DFT results

At the HSE12 level, Mg2CdO3 in P-3m1 (at 2 GPa) shows an atomic volume of 10.3 A^3/atom.

At the HSE06 level, ZrAuCu4 in F-43m (+0.8% biaxial strain in the (111) plane) shows an atomic volume of 14.2 A^3/atom.

At the optB88-vdW level, Ni2Al in Fd-3m shows an atomic volume of 12.2 A^3/atom.

According to r2SCAN, MgYAg2 in Fm-3m has an atomic volume of 21.1 A^3/atom.

According to r²SCAN+D3(BJ)-ATM, InGa7Se6S2 in P3m1 (-1% uniaxial strain along [11-20]) has an atomic volume of 24.4 A^3/atom.

At the MACE-MPA-0 (machine-learned potential) level, BaRhGa3 in I4mm shows an atomic volume of 22.3 A^3/atom.

At the r2SCAN level, hafnium zirconate in Pmmn shows an atomic volume of 11.2 A^3/atom.

According to SCAN+rVV10, Tl2CaGeS4 in I-42m has an atomic volume of 25.0 A^3/atom.

According to PBEsol, ilmenite-type ZnMnO3 has an atomic volume of 9.6 A^3/atom.

At the PBEsol level, Ag2ZnSiS4 in Pc (-1.5% biaxial strain in the (010) plane) shows an atomic volume of 19.9 A^3/atom.

According to SOGGA, HfPtNiIn in F-43m has an atomic volume of 16.2 A^3/atom.

According to r²SCAN+SOC, Mg4Ag3Ga in P4/mmm has an atomic volume of 18.2 A^3/atom.

At the PBEsol level, strontium carbonate in R3m (-0.75% uniaxial strain along [0001]) shows an atomic volume of 12.6 A^3/atom. In the lab, unstrained SrCO3 (Pnma) shows a volume of 12.84 Å³/atom (diffraction).

At the PBEsol level, Ti3InO in Pm-3m shows an atomic volume of 14.3 A^3/atom.

According to PET-OMat-S (machine-learned potential), LaTi2Ga2 in I4/mmm has an atomic volume of 21.4 A^3/atom.

At the PBEsol level, Ti2InN in P63/mmc shows an atomic volume of 14.0 A^3/atom.